crystal & symmetry & method & phonon-corrected volume V at 300 K from the r2SCAN meta-GGA [Å3/atom] & measured \\
\hline
Hg1 K2 Se4 Si1 & I$\bar{4}$2m, no. 121 & r2SCAN+rVV10, at 300 K with vibrations & 27.35 & - \\
Al9 Ir3 Y2 & Cmcm, no. 63 & r2SCAN, at 300 K with vibrations & 16.71 & - \\
Be1 Cs4 P2 & R$\bar{3}$m, no. 166 & r2SCAN+rVV10, at 300 K with vibrations & 40.60 & - \\
B2 Ru3 Tm1 & P6/mmm, no. 191 & r2SCAN, at 300 K with vibrations & 13.02 & volume = 12.97 Å³/atom (diffraction) \\
Cu2 P5 Si3 & Imm2, no. 44 & r2SCAN, at 300 K with vibrations & 17.88 & - \\
fluorite-type NbH$_{2}$ & Fm$\bar{3}$m, no. 225 & r2SCAN, at 300 K with vibrations & 8.04 & volume = 7.92 Å³/atom (diffraction) \\
CaFe2O4-type BaHo$_{2}$O$_{4}$ & - & r2SCAN, at 300 K with vibrations & 15.48 & - \\
As1 Mg3 Rh4 & Im$\bar{3}$m, no. 229 & r2SCAN, at 300 K with vibrations & 14.37 & - \\
HfMoAl & Cmcm & r2SCAN, at 300 K with vibrations & 17.67 & - \\
zinc-blende GeSi & F$\bar{4}$3m, no. 216 & r2SCAN, at 300 K with vibrations & 21.46 & - \\
NdCo2B2 & P21/c & r2SCAN, at 300 K with vibrations & 12.59 & NdCo2B2 (P-1): volume = 12.69 Å³/atom (300 K, diffraction) \\
WAlB MAB phase & - & r2SCAN, at 300 K with vibrations & 11.64 & - \\
Ge1 O6 Si2 & P2$_{1}$/c, no. 14 & r2SCAN, at 300 K with vibrations & 13.17 & - \\
B1 La1 N2 & R$\bar{3}$m, no. 166 & r2SCAN, at 300 K with vibrations & 16.93 & B1 La1 N2 (P-1): volume = 12.64 Å³/atom (diffraction) \\
B2 C4 Ca1 & Amm2, no. 38 & r2SCAN, at 300 K with vibrations & 11.46 & - \\
H1 Sc1 Te1 & P$\bar{6}$m2, no. 187 & r2SCAN, at 300 K with vibrations & 17.07 & - \\
Be2 C7 Mo6 & R$\bar{3}$m, no. 166 & r2SCAN, at 300 K with vibrations & 9.63 & - \\
AlB2-type ZrB2 & P6/mmm & r2SCAN, at 300 K with vibrations & 10.39 & volume = 10.18 Å³/atom (diffraction) \\
Al1 O4 W1 & C2/m, no. 12 & r2SCAN, at 300 K with vibrations & 9.98 & volume = 9.78 Å³/atom (diffraction) \\
CaPb3Te4 & Pm-3m & r2SCAN, at 300 K with vibrations & 35.09 & - \\
Ba1 H6 Ir1 Na1 & F$\bar{4}$3m, no. 216 & r2SCAN, at 300 K with vibrations & 13.70 & - \\
Tm1 Zn3 & Pnma, no. 62 & r2SCAN, at 300 K with vibrations & 17.63 & - \\
Li3 Tm1 Zn5 & P$\bar{3}$m1, no. 164 & r2SCAN, at 300 K with vibrations & 16.23 & - \\
Fe4 La1 P12 & Im$\bar{3}$, no. 204 & r2SCAN, at 300 K with vibrations & 14.11 & volume = 14.13 Å³/atom (diffraction) \\
Ca3MgSi2O8 & P21/c & r2SCAN, at 300 K with vibrations & 11.88 & volume = 11.68 Å³/atom (diffraction) \\
F1 Lu1 O10 Rb2 Si4 & P2$_{1}$/m, no. 11 & r2SCAN, at 300 K with vibrations & 15.46 & volume = 15.16 Å³/atom (298 K, diffraction) \\
Na2 O5 Pb1 Sr2 & C2, no. 5 & r2SCAN, at 300 K with vibrations & 15.26 & - \\
Ni8 Sc1 Sn4 Tm3 & Pm$\bar{3}$m, no. 221 & r2SCAN, at 300 K with vibrations & 16.08 & - \\
B4 Dy1 W1 & Pbam, no. 55 & r2SCAN, at 300 K with vibrations & 10.66 & - \\
Ag1 Na1 Te1 & P4/nmm, no. 129 & r2SCAN+rVV10, at 300 K with vibrations & 25.78 & - \\
monoclinic NiP$_{2}$ & C2/c, no. 15 & r2SCAN, at 300 K with vibrations & 14.78 & volume = 14.59 Å³/atom (diffraction) \\
K1 O6 W2 & Fm$\bar{3}$m, no. 225 & r2SCAN, at 300 K with vibrations & 12.87 & - \\